[r²SCAN] WTa [Cmmm, #65] (remark: without LO-TO splitting): highest-frequency Γ mode without LO–TO splitting = 194 cm⁻¹
[HSE06] AgNb3O8 [C2/c] (remark: without LO-TO splitting): highest-frequency Γ mode without LO–TO splitting = 917 cm⁻¹
[HSE06] Sc2CoIn [P4/mmm], -1.5% biaxial strain in the (100) plane (remark: without LO-TO splitting): highest-frequency Γ mode without LO–TO splitting = 267 cm⁻¹
[r²SCAN] MgGa2Se3Te [P1], +1.5% uniaxial strain along [010] (remark: without LO-TO splitting): highest-frequency Γ mode without LO–TO splitting = 273 cm⁻¹
[PBEsol] HfSrO3 [R-3, #148], +2% (0001) biaxial strain (remark: without LO-TO splitting): highest-frequency Γ mode without LO–TO splitting = 630 cm⁻¹
[PET-MAD-S 1.6 (machine-learned potential)] CuHg3 [I4/mmm, #139] (remark: without LO-TO splitting): highest-frequency Γ mode without LO–TO splitting = 102 cm⁻¹
[SevenNet-l3i5 (machine-learned potential)] NbZnF6 [P312, #149], pressurized to 10 GPa (remark: without LO-TO splitting): highest-frequency Γ mode without LO–TO splitting = 626 cm⁻¹
[PET-OMAD-S (machine-learned potential)] PbLi3 [Fm-3m, #225], pressurized to 3 GPa (remark: without LO-TO splitting): highest-frequency Γ mode without LO–TO splitting = 368 cm⁻¹
[r²SCAN] Ga3In3As4P2 [P3m1, #156] (remark: without LO-TO splitting): highest-frequency Γ mode without LO–TO splitting = 359 cm⁻¹
[HSE06] ordered Cd1.5Hg0.5MnTe3 [P3m1, #156] (remark: not the ground state; without LO-TO splitting): highest-frequency Γ mode without LO–TO splitting = 198 cm⁻¹
[PET-OMat-S (machine-learned potential)] TaAgSe3 [Cmcm, #63] (remark: without LO-TO splitting): highest-frequency Γ mode without LO–TO splitting = 226 cm⁻¹
[HSE06] PtNi [Pm-3m, #221] (remark: without LO-TO splitting): highest-frequency Γ mode without LO–TO splitting = 226 cm⁻¹
[PBEsol] gamma-Si3N4 [Fd-3m, #227], +3% (111) biaxial strain (remark: without LO-TO splitting): highest-frequency Γ mode without LO–TO splitting = 893 cm⁻¹ [measured: unstrained Si3N4 (beta, P63/m): highest zone-centre phonon 1045 cm⁻¹ (ceramic, 300 K, micro-Raman)]
[vdW-DF-cx] SnZnCa [P4/nmm, #129] (remark: without LO-TO splitting): highest-frequency Γ mode without LO–TO splitting = 193 cm⁻¹
[r²SCAN] Al2Zn5S8 [I-4m2, #119] (remark: without LO-TO splitting): highest-frequency Γ mode without LO–TO splitting = 485 cm⁻¹
[HSE06+D3] PdSe2Br2Cl4 [P-1] (remark: without LO-TO splitting): highest-frequency Γ mode without LO–TO splitting = 410 cm⁻¹